First-principles data

BiSb3P4Te4 (space group P1) was studied in TASK, where its directional harmonic mean hole mass ⟨1/mh*⟩⁻¹ equals 0.465 m₀.
Within WC, layered LiRhO2 (remark: doubtful: it includes the strain energy of another functional's geometry) is found to have a formation enthalpy of -1.3 eV atom⁻¹.
MnAlGe (space group I4mm) was studied in HISS, where its computed E_gap equals 2.3 eV. As measured, MnAlGe (P4/nmm) has a band gap of 0 eV (metallic, no gap).
ordered Ga0.75Al0.25P0.5As0.5 (space group P3m1) (+2.4% uniaxial deformation along [1-100]) was studied in r²SCAN+D3(BJ)-ATM, where its computed E_gap equals 1.2 eV.
Within N12, Ge2Sn4Se5Te (space group P3m1) ((11-20) plane strained biaxially by -0.5%) is found to have a computed E_gap of 0.3 eV.
Within GGA-PBEsol, orthorhombic LaInO3 is found to have a direction-averaged optical dielectric constant of 4.949 and a zero-frequency electronic refractive index (directional average) of 2.225.
Within BEEF-vdW, BaAu (space group R-3m) is found to have a formation enthalpy of -0.6 eV atom⁻¹.
Within SevenNet-0+D3(BJ) (machine-learned potential), LiAu2BiCl6 (space group R-3) is found to have a mean atomic volume of 24 Å³ per atom.
Within r²SCAN, Co3PtAl4 (space group R3) is found to have a mean atomic volume of 13 Å³ per atom.
Within GGA-PBEsol, InCdF3 (space group Pm-3m) is found to have a lowest optical phonon frequency at Γ (imaginary shown as negative) of -92.16 cm⁻¹, a direction-averaged optical dielectric constant of 3.646, a zero-frequency electronic refractive index (directional average) of 1.909 and a birefringence (ne − no) of 0.000.
BaSrPdGa (space group R3m) (2 GPa) was studied in r²SCAN, where its lowest optical phonon frequency at Γ (imaginary shown as negative) equals 52.65 cm⁻¹.
Within rVV10, Sb2SSeTe (space group P21/m) ((010) plane strained biaxially by +1%) is found to have a lowest optical phonon frequency at Γ (imaginary shown as negative) of 32.67 cm⁻¹.